{"compound": "Ag3La12LiGe4S28", "space_group": "P3", "method": "r²SCANh", "theoretical density [g/cm³]": 4.75, "E_compound − E_competing phases [meV per atom]": 7}
{"compound": "BeAg2SiSe4", "space_group": "I-4", "method": "r²SCAN+rVV10", "atomic volume [Å³ per atom]": 22.0}
{"compound": "InSiS3", "space_group": "P-31m", "system": "V_S (q = 0) center, under sulfur-rich conditions", "method": "DFT (r2SCAN)", "formation enthalpy [eV]": 2.74}
{"compound": "MgZn3S4", "space_group": "P-43m", "method": "a hybrid's calculation of manganese's light (HSE06 ΔSCF on r²SCAN+U's structure, scaled to measurement)", "photon energy of Mn(II) emission [eV]": 2.122}
{"compound": "cubic BaSnO3", "space_group": "Pm-3m", "method": "G₀W₀@r²SCAN", "calculated minimum direct gap minus fundamental gap from G0W0, excluding exciton binding [eV]": 0.46}
{"compound": "BiSb2Te3", "space_group": "P-3m1", "method": "DFT (r2SCAN)", "theoretical density [g/cm³]": 6.68, "E_compound − E_competing phases [meV per atom]": 9, "cohesive energy Ec [eV atom⁻¹]": 2.52, "electronic density of states at the Fermi level N(EF) [per eV per atom]": 0.02}
{"compound": "ordered Zr0.5Ti0.5W2", "space_group": "F-43m", "method": "RPBE", "remark": "−0.25 eV on another face", "C adsorption energy (RPBE) [eV]": -0.05}
{"compound": "AlInHgSe4", "space_group": "I-4", "method": "r²SCAN+rVV10", "shear modulus G [GPa]": 17, "tensile modulus [GPa]": 44}
{"compound": "half-Heusler SnInLi", "space_group": "F-43m", "method": "DFT (r2SCAN)", "formation energy [eV atom⁻¹]": -0.30}
{"compound": "CsCl-type ZnY", "method": "DFT (PBEsol)", "atomic volume [Å³ per atom]": 21.8, "experiment": "volume = 22.90 Å³/atom (diffraction)"}
{"compound": "InMgCuTe3", "space_group": "C222", "method": "r²SCAN+rVV10", "formation energy [eV atom⁻¹]": -0.55}
{"compound": "kieserite-type NiSeO4·H2O", "method": "r²SCAN+U", "calculated band-gap energy [eV]": 3.84}
{"compound": "Ag2Y", "space_group": "I4/mmm", "method": "r²SCAN+rVV10", "atomic volume [Å³ per atom]": 20.9}
{"compound": "Ni3Ag3TeO8", "space_group": "C2/m", "method": "DFT (r2SCAN)", "remark": "the magnetic order is undecided", "net magnetic moment μ [μB/atom]": 0.08}
{"compound": "inverse perovskite InTm3N", "method": "DFT (r2SCAN)", "theoretical density [g/cm³]": 10.16, "E_compound − E_competing phases [meV per atom]": -87, "electronic density of states at the Fermi level N(EF) [per eV per atom]": 0.37}
{"compound": "HfSe", "space_group": "P4/nmm", "method": "DFT (r2SCAN)", "shear modulus G [GPa]": 38, "tensile modulus [GPa]": 94}